Crystal, Symmetry, Case, Method, Remark, Result, measured
niobium monoxide, Pm3̄m, +1% biaxial strain in the (110) plane, PBEsol, -, electronic density of states near the Fermi level (within about 0.2 eV) 0.384 states/eV per atom; strain-induced change in total energy 3.729 meV atom⁻¹; mean biaxial stress (tension positive) 4.812 GPa, -
gallium niobate, Pnc2, -, r2SCAN, doubtful, average electron effective mass 2.85 m_e, -
PbAg₂SiTe₄, I4̄2m, -, MACE-MPA-0 (machine-learned potential), -, atomic volume 34.8 A^3/atom, -
barium azide, Fddd, -, r2SCAN, doubtful, hole conductivity effective mass (directional harmonic mean) 4.304 m_e, -
ZnNi2Ga, P4/mmm, -, LDA, -, electronic density of states near the Fermi level (within about 0.2 eV) 0.545 states/eV per atom; Fermi-surface average of vF 4.717 10⁵ m/s, -
CrPt4, I4/m, -, MS0, not the ground state; doubtful: it includes the strain energy of another functional's geometry, enthalpy of formation -0.19 eV/atom, -
ordered Rb₀.₅Cs₀.₂₅K₀.₂₅AgTe, C2/m, -, r2SCAN, -, atomic volume 34.9 A^3/atom, -
GaAlBaO₄, Cc, -, r²SCAN+D4, -, low-frequency dielectric constant 10.3, -
wurtzite cadmium telluride, P6₃mc, +3% shear strain between [11-20] and [1-100], PBEsol, -, lowest q = 0 optical phonon frequency ν_opt (minus sign if imaginary) 26.19 1/cm, -
MgBe3Se4, P-43m, -, PBEsol, -, average electron effective mass 0.41 m_e, -
Sr₄GeTeI₂, P2/m, -, PBEsol, without LO-TO splitting, top zone-centre optical mode 162 1/cm, -
spinel zinc orthostannate, Fd3̄m, -, PBEsol, without LO-TO splitting, top zone-centre optical mode 670 1/cm, "highest zone-centre phonon 667 cm⁻¹ (inverse spinel, ceramic, 300 K, Raman spectroscopy)"